DFT results

* CeSi5 in Immm: phonons alone in PBEsol, at 300 K mean free path of electrons at 300 K 8.3 nm
* CeNH in P4/nmm: r2SCAN+rVV10 volume 14.2 Å³/atom
* MoNP in P3m1: r2SCAN formation energy -0.56 eV/atom
* CdIn3 in R-3m: r2SCAN formation energy 0.01 eV/atom
* BaI3K in R3c: r2SCAN+rVV10 net magnetic moment 0.00 μB/atom
* Cs2AuF in Pmmm: r2SCAN+rVV10 volume 32.5 Å³/atom
* LaHfSbO6 in P312: r2SCAN mean electron effective mass 0.58 m_e
* KBiP2Se6 in P21: G0W0 with spin-orbit coupling calculated band gap 2.16 eV
* H3O2P in Cmc21: r2SCAN+rVV10 depth of the polar well 3.9 meV per atom, barrier to reversing the polarisation 3.9 meV per atom
* CdHIS in Pmn21: r2SCAN electronic permittivity 4.97, lowest optical vibration at Γ 43 cm⁻¹, highest vibration at Γ, with the longitudinal shift 2590 cm⁻¹, mean frequency of the polar vibrations 61 cm⁻¹
* BaCs2F4 in I4/mmm: r2SCAN, of the electrons alone, at long wavelengths birefringence 0.024, refractive index 1.467
* HLiO3PTl in P31c: r2SCAN+rVV10 net magnetic moment 0.00 μB/atom
* NPd4Tc2 in R-3m: r2SCAN volume 13.3 Å³/atom
* Ba2Bi4Pd in Amm2: r2SCAN formation energy -0.75 eV/atom
* Na2Sb(AsF6)F6 in P312: r2SCAN volume 13.9 Å³/atom
* massicot (OPb): r2SCAN+rVV10 density 9.64 g/cm³, energy above competing phases -193 meV/atom, cohesive energy 4.24 eV/atom; vs observed: density 9.64 g/cm³ (yellow, orthorhombic (massicot), 303 K, X-ray), cohesive energy 3.4134 eV per atom (yellow, 0 K)
* As2Co2Li in I4/mmm: r2SCAN formation energy -0.29 eV/atom
* CdP4 in P21/c: HSE06 net magnetic moment 0.00 μB/atom
* CO3Pb in R-3c: HSE06 (remark: without LO-TO splitting) highest zone-center phonon frequency 1444 cm-1; vs observed: CO3Pb (Pnma): highest zone-centre phonon 1477 cm⁻¹ (298 K, Raman spectroscopy)
* Ba2SrIn3 in P-3m1: r2SCAN density 5.28 g/cm³, cohesive energy 2.69 eV/atom
* CaLu2O4 in Pnma: r2SCAN volume 13.1 Å³/atom; vs observed: volume 13.29 Å³/atom (diffraction)
* Zn2P2Se6 in R-3: r2SCAN mean electron effective mass 0.20 m_e
* CaZn2N2 in P-3m1: r2SCAN+rVV10 with independent particles and HSE06's gap, where absorption reaches 1 per μm photon energy at which absorption reaches 1 per μm 1.98 eV
* B6Na in Pm-3m: linear response in PBEsol electron-phonon coupling λ 0.24